Computed values

Crystal  Symmetry  System  lab value  Theory  Remark  Result
In2S2Se  Cc  -  -  GGA-PBEsol  doubtful  density of states within about 0.2 eV of the Fermi level 0.009 states/eV per atom
CdSnSeTe  P4/mmm  -  -  r²SCAN  -  density of states within about 0.2 eV of the Fermi level 0.184 states/eV per atom; mean Fermi velocity 7.118 10⁵ m/s
TaNb3AsP3  Pmm2  +1.5% uniaxial strain along [100]  -  AM05  doubtful  density of states within about 0.2 eV of the Fermi level 0.116 states/eV per atom
NbTa  P4/mmm  on the lattice of ZrTa  -  GGA-PBE  -  density of states within about 0.2 eV of the Fermi level 1.451 states/eV per atom; mean Fermi velocity 4.439 10⁵ m/s
Al1 S1  I4/mcm  at 2 GPa  -  LDA  doubtful  density of states within about 0.2 eV of the Fermi level 0.079 states/eV per atom
Ca2 Nb1 O6 Sn1  P4/mmm  on the lattice of Pb2NbSnO6  -  GGA-PBEsol  -  density of states within about 0.2 eV of the Fermi level 0.303 states/eV per atom
Ca1 N2 Ti1  P-6m2  on the lattice of SrTiN2  -  GGA-PBE  doubtful  density of states within about 0.2 eV of the Fermi level 0.060 states/eV per atom
InBSF4  F-43m  -  -  GGA-PBEsol  doubtful  density of states within about 0.2 eV of the Fermi level 0.078 states/eV per atom
TaMo  Cmmm  on the lattice of WMo  -  GGA-PBE  -  density of states within about 0.2 eV of the Fermi level 0.649 states/eV per atom; mean Fermi velocity 7.128 10⁵ m/s
Al4 Co1 Pt3  R3  -  -  GGA-PBEsol  -  density of states within about 0.2 eV of the Fermi level 0.587 states/eV per atom
VFe2Co  P4/mmm  +0.75% uniaxial strain along [100]  -  rev-vdW-DF2  doubtful  density of states within about 0.2 eV of the Fermi level 1.040 states/eV per atom; mean Fermi velocity 2.158 10⁵ m/s; spin polarisation near the Fermi level -68.69 %; largest spin moment on one atom 1.721 μB
S4 Sn1 Ta1  -  atomically thin sheet  -  GGA-PBEsol  -  density of states within about 0.2 eV of the Fermi level 0.419 states/eV per atom
Pt1 Si2 Ti1  Pmmm  -  -  r²SCAN  -  density of states within about 0.2 eV of the Fermi level 0.516 states/eV per atom; mean Fermi velocity 4.920 10⁵ m/s
C1 Hf1 N2 Ti2  Immm  at 8 GPa  -  GGA-PBE  -  density of states within about 0.2 eV of the Fermi level 0.325 states/eV per atom
P3 Sn1  R-3m  at 4 GPa  -  GGA-PBE  -  density of states within about 0.2 eV of the Fermi level 0.232 states/eV per atom
Ag2 Cu1 Sn1  P3m1  at 7.5 GPa  -  GGA-PBEsol  -  density of states within about 0.2 eV of the Fermi level 0.323 states/eV per atom
Ga3 N1 Sb2  P3m1  -  -  LDA  -  density of states within about 0.2 eV of the Fermi level 0.219 states/eV per atom
Ba2 O6 Ta1 Ti1  P4/mmm  -  -  revPBE  -  density of states within about 0.2 eV of the Fermi level 0.248 states/eV per atom
Ge1 Pd6 Si2  P-6  -1% uniaxial strain along [0001]  -  r²SCAN  doubtful: the k-mesh, or the interpolation on it, may be too coarse  density of states within about 0.2 eV of the Fermi level 0.203 states/eV per atom
C1 Zr1  Fm-3m  on the lattice of NbC  unstrained C1 Zr1 (cubic, Fm-3m): shear modulus = 170 GPa (293 K, polycrystal average from single-crystal data), Young's modulus = 410 GPa  GGA-PBEsol  -  density of states within about 0.2 eV of the Fermi level 0.135 states/eV per atom; shear modulus (Hill average) 229.1 GPa; Young's modulus (Hill average) 579.0 GPa; elastic constant C11 867.3 GPa; elastic constant C12 179.1 GPa; elastic constant C44 173.4 GPa
Si4 Ta1 Ti1  F222  +1% biaxial strain in the (010) plane  -  r²SCAN  -  density of states within about 0.2 eV of the Fermi level 0.251 states/eV per atom; energy relative to the unstrained cell 4.299 meV/atom; mean in-plane stress, positive in tension 4.859 GPa
Co2PtPdSi2  P-4m2  -  -  GGA-PBEsol  -  density of states within about 0.2 eV of the Fermi level 0.496 states/eV per atom
Nb2CrN3  P-6m2  at 4 GPa  -  GGA-PBE  doubtful  density of states within about 0.2 eV of the Fermi level 0.462 states/eV per atom
C1 Ge1 Sn1  P3m1  -  -  WC  -  density of states within about 0.2 eV of the Fermi level 0.374 states/eV per atom
Co1 O6 Sr2 Te1  I4/m  -  Co1 O6 Sr2 Te1 (P21/c): ordered moment = 2.15 μB (for Co, 2.9 K, neutron powder diffraction)  GGA-PBE  -  density of states within about 0.2 eV of the Fermi level 0.526 states/eV per atom; spin polarisation near the Fermi level -99.38 %; largest spin moment on one atom 2.662 μB
Nb1 Se2  P6_3/mmc  at 1 GPa  -  LDA  -  density of states within about 0.2 eV of the Fermi level 0.837 states/eV per atom
GaBNP  P3m1  at 4 GPa  -  SCAN  -  density of states within about 0.2 eV of the Fermi level 0.151 states/eV per atom; mean Fermi velocity 12.21 10⁵ m/s
Br2 Fe1 Ni1 P2  Pm  -2.4% biaxial strain in the (001) plane  -  LDA  -  density of states within about 0.2 eV of the Fermi level 0.560 states/eV per atom
C3 Hf1 Ta2  I4/mmm  -  -  WC  -  density of states within about 0.2 eV of the Fermi level 0.287 states/eV per atom
Cu2 Sc1 Ti1  P4/mmm  -1.2% biaxial strain in the (001) plane  -  r²SCAN  -  density of states within about 0.2 eV of the Fermi level 0.816 states/eV per atom; mean Fermi velocity 3.010 10⁵ m/s; spin polarisation near the Fermi level 23.83 %; largest spin moment on one atom 0.460 μB
rock-salt CdTe  Fm-3m  -  -  GGA-PBE  -  density of states within about 0.2 eV of the Fermi level 0.450 states/eV per atom; mean Fermi velocity 5.263 10⁵ m/s
C3 Cr1 Mo1 Ta1  P3m1  -2% biaxial strain in the (0001) plane  -  GGA-PBE  -  density of states within about 0.2 eV of the Fermi level 0.486 states/eV per atom; spin polarisation near the Fermi level 4.89 %; largest spin moment on one atom 1.437 μB; energy relative to the unstrained cell 13.05 meV/atom; mean in-plane stress, positive in tension -10.53 GPa